Computed values

SrCrTiP₃O₁₂ (R3c) by r²SCAN+U => highest spin moment in any atom-centred sphere 2.40 μ_B, average spin splitting within 1 eV below the valence band maximum 0.004 eV, mean spin-splitting energy over the first 1 eV of the unoccupied bands 0.002 eV, total energy of the lowest non-AM ordering minus that of the lowest AM ordering 0.7 meV per magnetic atom
Sc6Co5Ru (Immm) by DFT (r2SCAN) => highest spin moment in any atom-centred sphere 1.20 μ_B
AlMn₃Y₂ (R3̄m) by DFT (r2SCAN) => highest spin moment in any atom-centred sphere 3.91 μ_B
GeV(BO3)2 (R-3) by r²SCAN+U => highest spin moment in any atom-centred sphere 2.32 μ_B
nickel carbonate (Pnma) by r²SCAN+U => highest spin moment in any atom-centred sphere 1.72 μ_B, average spin splitting within 1 eV below the valence band maximum 0.028 eV, mean spin-splitting energy over the first 1 eV of the unoccupied bands 0.006 eV, total energy of the lowest non-AM ordering minus that of the lowest AM ordering 1.6 meV per magnetic atom; vs expt.: NiCO3 (R-3c): ordered moment = 1.9 μB (for Ni, at 4.5 K, by neutron diffraction, on a powder)
C₅H₁₁MnNO₆ (Cc) by r²SCAN+U+rVV10 => highest spin moment in any atom-centred sphere 4.27 μ_B, average spin splitting within 1 eV below the valence band maximum 0.004 eV, mean spin-splitting energy over the first 1 eV of the unoccupied bands 0.020 eV, total energy of the lowest non-AM ordering minus that of the lowest AM ordering 1.1 meV per magnetic atom
CoTlRbBr₄ (P2₁/m) by r²SCAN+U+rVV10 => highest spin moment in any atom-centred sphere 2.58 μ_B
Y3O (P6322) by DFT (r2SCAN) => highest spin moment in any atom-centred sphere 0.14 μ_B
manganese tetraboride (Pnnm) by DFT (r2SCAN) => highest spin moment in any atom-centred sphere 0.74 μ_B, average spin splitting within 1 eV below the valence band maximum 0.038 eV, mean spin-splitting energy over the first 1 eV of the unoccupied bands 0.11 eV, total energy of the lowest non-AM ordering minus that of the lowest AM ordering 4.1 meV per magnetic atom
Na2CuP2O7 (C2/c) by r²SCAN+U => highest spin moment in any atom-centred sphere 0.73 μ_B, average spin splitting within 1 eV below the valence band maximum 0.024 eV, mean spin-splitting energy over the first 1 eV of the unoccupied bands 0.008 eV, total energy of the lowest non-AM ordering minus that of the lowest AM ordering 0.0 meV per magnetic atom
manganese telluride (P2₁/m) by r²SCAN+rVV10 => highest spin moment in any atom-centred sphere 4.26 μ_B; vs expt.: MnTe (NiAs type, P63/mmc): ordered moment = 5 μB (for Mn)
V3OF11 (Pc) by r²SCAN+U+rVV10 => highest spin moment in any atom-centred sphere 0.75 μ_B, average spin splitting within 1 eV below the valence band maximum 0.014 eV, mean spin-splitting energy over the first 1 eV of the unoccupied bands 0.006 eV
UBi₂AgS₆ (R3) by r²SCAN+rVV10 => highest spin moment in any atom-centred sphere 1.22 μ_B
Au₄AgV (Pmmm) by DFT (r2SCAN) => highest spin moment in any atom-centred sphere 2.33 μ_B
Fe₃La₂CaO₉ (Pnma) by r²SCAN+U => highest spin moment in any atom-centred sphere 3.90 μ_B, average spin splitting within 1 eV below the valence band maximum 0.016 eV, mean spin-splitting energy over the first 1 eV of the unoccupied bands 0.004 eV, total energy of the lowest non-AM ordering minus that of the lowest AM ordering 10 meV per magnetic atom
NaUI6 (C2) by r²SCAN+U => highest spin moment in any atom-centred sphere 1.56 μ_B
CePd2Sn2 (P21/m) by DFT (r2SCAN) => highest spin moment in any atom-centred sphere 1.04 μ_B
AlPd₁₄Cr (P4/mmm) by DFT (r2SCAN) => highest spin moment in any atom-centred sphere 3.27 μ_B
GaVIr₂ (P4/mmm) by DFT (r2SCAN) => highest spin moment in any atom-centred sphere 0.70 μ_B
LiMnO(AsO4) (P-1) by r²SCAN+U => highest spin moment in any atom-centred sphere 2.47 μ_B
CrCsP₂SeS₆ (C2) by r²SCAN+rVV10 => highest spin moment in any atom-centred sphere 2.72 μ_B
CuAg₄Cl₈ (C2/m) by r²SCAN+U+rVV10 => highest spin moment in any atom-centred sphere 0.49 μ_B
SnVSe2 (P-6m2) by DFT (r2SCAN) => highest spin moment in any atom-centred sphere 1.20 μ_B
PbAuGd (F4̄3m) by DFT (r2SCAN) => highest spin moment in any atom-centred sphere 7.08 μ_B
Nb₃IBr₇ (P3m1) by r²SCAN+rVV10 => highest spin moment in any atom-centred sphere 0.18 μ_B
WMnO₃F₂ (Cmcm) by r²SCAN+U => highest spin moment in any atom-centred sphere 4.17 μ_B, total energy of the lowest non-AM ordering minus that of the lowest AM ordering -2.1 meV per magnetic atom
K3SrCm2O6 (C2/m) by DFT (r2SCAN) => highest spin moment in any atom-centred sphere 6.03 μ_B
TiFe6Al5 (C2/m) by DFT (r2SCAN) => highest spin moment in any atom-centred sphere 2.03 μ_B, total energy of the lowest non-AM ordering minus that of the lowest AM ordering -26 meV per magnetic atom
ZnMnCr₂N (Amm2) by DFT (r2SCAN) => highest spin moment in any atom-centred sphere 3.19 μ_B
Hf3V8Sn (P3m1) by DFT (r2SCAN) => highest spin moment in any atom-centred sphere 1.45 μ_B
Li6CuCl8 (I4/mmm) by r²SCAN+U => highest spin moment in any atom-centred sphere 0.61 μ_B
Tl2Ce2US6 (C2/m) by r²SCAN+rVV10 => highest spin moment in any atom-centred sphere 1.91 μ_B